formula	space group	case	expt.	theory	remark	maximum zone-center phonon frequency (no LO-TO splitting) [1/cm]
γ-InSe	No. 160	+1.5% [11-20] uniaxial strain	unstrained InSe (gamma (layered), R3m): highest zone-centre phonon = 227 cm⁻¹ (Raman)	PBE+D3(BJ)	without LO-TO splitting	220
Al1 In1 N6 Sc4	No. 12	+1% [001] uniaxial strain	-	DFT (r2SCAN)	without LO-TO splitting	689
Si3C	P-4m2	+1.2% biaxial strain in the (001) plane	-	DFT-PBEsol	without LO-TO splitting	612
epsilon-FeSi	-	[001] axis strained by +2.4%, remaining dimensions unchanged	unstrained FeSi (cubic B20, P213): highest zone-centre phonon = 436 cm⁻¹ (Raman scattering)	DFT-PBE	without LO-TO splitting	453
Ag1 Au1 O1	No. 123	at p = 2.5 GPa	-	DFT (r2SCAN)	without LO-TO splitting	474
Ni1 Pt1 Si2	No. 26	at p = 15 GPa	-	DFT-PBEsol	without LO-TO splitting	446
4H-SiC	No. 186	(0001) biaxial strain, ε = +0.75%	unstrained SiC (3C (zinc blende), F-43m): highest zone-centre phonon = 797.5 cm⁻¹ (292 K, FTIR reflectance)	DFT (LDA)	without LO-TO splitting	911
YInB2N4	Cm	at 10 GPa	-	r²SCAN+rVV10	without LO-TO splitting	1384